{"formula": "MgSb2", "sg": "No. 98", "xc": "HSE12s", "calculated band gap [eV]": 1.4}
{"formula": "NiAs-type MgSe", "xc": "DSH", "calculated band gap [eV]": 3.8, "experiment": "MgSe (zinc blende, F-43m): band gap 4.05 eV (300 K)"}
{"formula": "MnPt7", "sg": "No. 139", "xc": "r2SCAN meta-GGA", "calculated band gap [eV]": 0.0}
{"formula": "SrZrAs2O8", "sg": "No. 12", "xc": "revPBE0", "calculated band gap [eV]": 6.2}
{"formula": "AgMn2GaTe4", "sg": "No. 121", "case": "keeping the AgMn2InTe4 lattice", "xc": "r2SCAN meta-GGA", "calculated band gap [eV]": 1.5}
{"formula": "chalcopyrite MgGeP2", "case": "+0.8% uniaxial strain parallel to [001]", "xc": "TASK", "calculated band gap [eV]": 2.2, "experiment": "unstrained MgGeP2 (sphalerite, F-43m): band gap 2.0 eV"}
{"formula": "ZrNi4Zn", "sg": "No. 216", "xc": "DFT (PBEsol)", "calculated band gap [eV]": 0.0}
{"formula": "CsCl-type CsBr", "sg": "No. 221", "xc": "HSE06 hybrid DFT", "calculated band gap [eV]": 5.4, "experiment": "band gap 7.3 eV"}
{"formula": "Pd4Si", "sg": "Cmmm", "xc": "HSE06 hybrid DFT", "calculated band gap [eV]": 0.0}
{"formula": "Mo3TiC2Sn2", "sg": "No. 156", "case": "keeping the Nb3TiC2Sn2 lattice", "xc": "TM", "calculated band gap [eV]": 0.0}
{"formula": "MgZn3Te3Se", "sg": "No. 38", "xc": "AK13", "calculated band gap [eV]": 1.8}
{"formula": "Hf3ZrSn2C2", "sg": "No. 156", "xc": "DFT (PBEsol)", "calculated band gap [eV]": 0.0}
{"formula": "SnGe7Si4", "sg": "P1", "case": "+0.8% biaxial strain in the (001) plane", "xc": "WC", "remark": "doubtful: the gap is so narrow that the bands may be crossed or inverted", "calculated band gap [eV]": 0.1}
{"formula": "Sr2NH", "sg": "No. 164", "case": "keeping the Ba2NH lattice", "xc": "DFT (PBEsol)", "calculated band gap [eV]": 1.6}
{"formula": "Y2TeH4", "sg": "No. 166", "xc": "WC", "calculated band gap [eV]": 0.9}
{"formula": "Zr3S3Se2Te", "sg": "No. 8", "case": "ε_biax = +0.75% in the (001) plane", "xc": "HSE06+D3(BJ)", "calculated band gap [eV]": 0.6}
{"formula": "ZrRh2Ga", "sg": "No. 139", "xc": "mBEEF", "calculated band gap [eV]": 0.0}
{"formula": "Hf4S5Te3", "sg": "No. 6", "case": "-0.8% uniaxial strain parallel to [100]", "xc": "HISS+SOC", "remark": "doubtful", "calculated band gap [eV]": 0.4}
{"formula": "Ir2Ni", "sg": "No. 164", "case": "+2% uniaxial strain parallel to [11-20]", "xc": "HSE06 hybrid DFT", "calculated band gap [eV]": 0.0}
{"formula": "ScNbCo4", "sg": "F-43m", "case": "-1% biaxial strain in the (110) plane", "xc": "DFT (PBEsol)", "calculated band gap [eV]": 0.0}
{"formula": "Ba2CuO2Cl", "sg": "No. 166", "xc": "HSE06 hybrid DFT", "calculated band gap [eV]": 4.0}
{"formula": "half-Heusler TiIrSb", "case": "+2.4% uniaxial strain parallel to [110]", "xc": "DD-RSH-CAM", "calculated band gap [eV]": 1.5, "experiment": "unstrained TiIrSb (F-43m): optical gap 2.4 eV (diffuse reflectance)"}
{"formula": "TlCdRhI6", "sg": "No. 149", "xc": "WC", "calculated band gap [eV]": 0.9}
{"formula": "BaSrO4", "sg": "No. 65", "xc": "HSE06 hybrid DFT", "calculated band gap [eV]": 4.2}